Calculated properties

compound; symmetry; case; theory; remark; V/N [Å^3/atom]; experiment
tetragonal Eu2Cu4GeSi3; P4mm; -; PBE+U; -; 17.5; -
ScGaAl4N6; Cm; -; PET-OMat-S (machine-learned potential); -; 11.4; -
orthorhombic MnFeNi2P2; Pmn21; [100] axis strained uniaxially by +1%; PBE; -; 11.2; -
simple cubic Bi; -; -; SCAN; -; 33.8; Bi (R-3m): volume 34.99 Å³/atom (4 K, diffraction)
tetragonal SiGe; I-4m2; -; PET-OMAD-S (machine-learned potential); -; 16.6; -
monoclinic Si2GeO6; C2; -; PBE; -; 13.7; -
tetragonal Sr2TiRuO6; P4/mmm; +1.2% biaxial strain parallel to (100); PBEsol; doubtful; 12.0; -
orthorhombic InGaAsSb; Pmm2; at 1.5 GPa; PBE; -; 28.8; -
trigonal VS2; P-3m1; -; vdW-DF-C09; -; 16.3; -
hcp Ag; P63/mmc; -; EAM (force field); -; 17.1; volume 17.81 Å³/atom (diffraction)
wurtzite CdS; P63mc; -; PBE; -; 25.9; volume 25.12 Å³/atom (diffraction)
cubic RbCaF3; Pm-3m; -; r2SCAN; -; 17.6; volume 17.56 Å³/atom (diffraction)